When Zr2CrTi2Mn (Cmcm, No. 63) is calculated with r2SCAN, the heat of formation is 0.08 eV atom⁻¹.
When CsMnBr3 (P63/mmc) (+2% biaxial strain in the (0001) plane) is calculated with vdW-DF-C09 (remark: not the ground state), the maximum local spin moment is 4.458 Bohr magnetons. Experimentally, unstrained CsMnBr3 (P63/mmc) has an ordered moment of 3.3 μB (for Mn, neutron diffraction).
When Pt2Ni3B2 (C2/m, No. 12) is calculated with PBEsol, the atomic volume is 10.3 A^3/atom.
When Ca2In (P-62m) is calculated with HSE12, the calculated energy gap is 0.00 eV.
We ran HSE06 on Sn5S2Se2Te (R3m, No. 160) (biaxial ε_∥ = +0.8%, (10-10) plane) and found that its calculated energy gap is 0.23 eV.
We ran r2SCAN on Be2Cd3SSe4 (I-4m2, No. 119) ((001) biaxial strain, ε_∥ = +3%, ε_⊥ = 0) and found that its effective mass of electrons is 0.15 m_0.
When SrHgAs (P-6m2, No. 187) (lattice fixed to that of SrAuAs) is calculated with TM, the calculated energy gap is 0.00 eV.
When Mo3S2Se4 (Cm, No. 8) (biaxial ε_∥ = +2.25%, (001) plane) is calculated with r2SCAN+D3(BJ), the lattice constant a is 13.17 Å, the b is 3.333 Å, the unit cell dimension c is 9.899 Å, the density ρ is 6.073 g/cm3, the mean nearest-neighbour distance is 2.454 Å and the shortest Se–neighbor distance in the first coordination shell is 2.515 Å.